Calculated properties

Compound  Symmetry  System  Theory  Result  measured
Au1 Ir3 Rh6  P4/mmm  (0 0 1) face  learned potential, on a structure that it relaxed and DFT didn't  nitrogen adsorption energy predicted by a machine-learning interatomic potential on a structure optimised by the potential rather than by DFT -0.12 eV; oxygen adsorption energy predicted by a machine-learning interatomic potential on a structure optimised by the potential rather than by DFT 0.57 eV; nitrogen adsorption energy minus oxygen adsorption energy from a machine-learning force field (MLFF), on an MLFF-optimised structure not optimised by DFT -0.69 eV  -
SrCa2YNi8  R3m  interstitial H  r²SCAN  binding energy E_b of one inserted H atom 0.56 eV; volume change on inserting one H atom 5.1 Å3  -
BaPd2  Imma  (011) surface  r2SCAN+rVV10  WF 2.2 eV  -
NaLa2H2S2  R-3m  (0001) surface, another cut  r²SCAN  surface energy per unit area 0.7 J/m2  -
ZnSb2O4  P42/mbc  -  HSE  calculated E_g^dir 3.68 eV  -
As2 Ru2 Th1  I4/mmm  (0 0 1) face  PET-MAD  adsorption energy of intact N2 from a machine-learned potential, with geometries optimized by the same potential -0.94 eV  -
MoS2, doped with 10^19 cm⁻³ Nb, grown at 700 °C with anion share 0.7  -  -  HSE06 defect energies in mass action  log₁₀ of the valence-band hole concentration in cm⁻³ 17.91; supersaturation (μ − μ_sat) -0.573 eV  -
TiC on 2.1 nm HfO2 and 0.5 nm SiO2, cap plane with 1 Al, oxygen plane with 3 vacant, contact plane with 4 vacant, second plane with 1 N and 2 O  -  -  Ours   (PBE)  V_T 0.531 V; log₁₀ of the gate current density J_g -5.33 A/cm²; channel charge density 2.73 10¹²/cm²; effective work function 4.73 eV; separation work 9.06 J/m2  -
Be1 Mg1 Se2  Pna21  substitutional Li impurity at the Be site (Li_Be)  r2SCAN+rVV10, against HSE06's band edges  donor level below the CBM 4.16 eV; E_A − E_V 0.79 eV; ionization energy of the deepest defect level, measured from the nearer band edge 0.79 eV  -
Pt1 V7  Pm-3  -  GGA-PBE  theoretical density 8.32 g cm⁻³; energy relative to the most stable decomposition products -16 meV/atom; atomization energy per atom 5.65 eV/atom; total density of states (TDOS) at E_F 1.30 per eV per atom  -
Ba1 Ge1 Sc1  P4/nmm  (0 0 1) face  GGA-PBE  WF 2.1 eV  -
Y5IrPt2As2  Cmcm  (010) surface  r2SCAN+rVV10  surface energy per unit area 0.8 J/m2  -
H5 Hg2 Zr3  P4/nmm  -  r2SCAN+rVV10  theoretical density 9.23 g cm⁻³; energy relative to the most stable decomposition products 32 meV/atom; atomization energy per atom 3.60 eV/atom; total density of states (TDOS) at E_F 0.29 per eV per atom  -
PbZn2SnO6  R-3  -  r2SCAN+rVV10  magnetization M 0.0 μB/atom  -
AuIn2  Fm-3m  -  r2SCAN+rVV10  mean atomic volume 23 Å³/atom  volume = 22.91 Å³/atom (diffraction)
CaSnN2  R-3m  -  r²SCAN  magnetization M 0.0 μB/atom  -